AuNSr<sub>2</sub> (No. 166) was studied in HSE06 hybrid DFT, where its mean atomic volume equals 24.7 Å³ per atom. Measurements on AuNSr2 (Cmcm) find a volume of 23.61 Å³/atom (diffraction).

Within r2SCAN meta-GGA, AgAu<sub>3</sub>Ta<sub>6</sub> (No. 38) is found to have a mean atomic volume of 17.5 Å³ per atom.

Within GGA-PBEsol, AgSiSr (No. 194) is found to have a mean atomic volume of 24.4 Å³ per atom.

Within DFT-LDA, CaMg<sub>2</sub>Zn<sub>3</sub> (No. 123) is found to have a mean atomic volume of 18.7 Å³ per atom.

Hf<sub>2</sub>S<sub>2</sub>Se<sub>4</sub>Zr (No. 12) was studied in HSE06+D3(BJ), where its mean atomic volume equals 23.0 Å³ per atom.

Within r2SCAN meta-GGA, AgAu<sub>2</sub>Sn<sub>2</sub> (No. 156) is found to have a mean atomic volume of 22.4 Å³ per atom.

Within r2SCAN+SOC, Sc3Hf2AlRh6 (Immm) is found to have a mean atomic volume of 16.3 Å³ per atom.

Si<sub>7</sub>Sn<sub>3</sub> (No. 119) (-1% isotropic strain within the (001) plane) was studied in HSE06 hybrid DFT, where its mean atomic volume equals 23.7 Å³ per atom.

AsHf<sub>4</sub>N<sub>2</sub>Te (No. 187) was studied in HSE06 hybrid DFT, where its mean atomic volume equals 16.0 Å³ per atom.

As<sub>4</sub>CdGe<sub>2</sub>Mg (No. 82) (at 2 GPa) was studied in SCAN, where its mean atomic volume equals 24.1 Å³ per atom.

Within rVV10, Bi3SbO4F4 (Cm) is found to have a mean atomic volume of 15.2 Å³ per atom.

Within PET-OMat-S (machine-learned potential), As<sub>2</sub>CaO<sub>6</sub> (No. 162) is found to have a mean atomic volume of 12.0 Å³ per atom.

CsRbCa2Sb2 (P4mm) was studied in HSE06 hybrid DFT, where its mean atomic volume equals 42.7 Å³ per atom.

Within r2SCAN+D3(BJ)-ATM, AlBa<sub>2</sub>O<sub>6</sub>Ta (No. 225) (at 4 GPa) is found to have a mean atomic volume of 12.3 Å³ per atom.

BaSi<sub>2</sub> (No. 191) (-1% isotropic strain within the (11-20) plane) was studied in GGA-PBEsol, where its mean atomic volume equals 24.0 Å³ per atom. In experiments on unstrained BaSi2 (P6/mmm), the volume is 26.87 Å³/atom (diffraction).

MgB2O4 (C2/c) was studied in r2SCAN meta-GGA, where its mean atomic volume equals 7.8 Å³ per atom.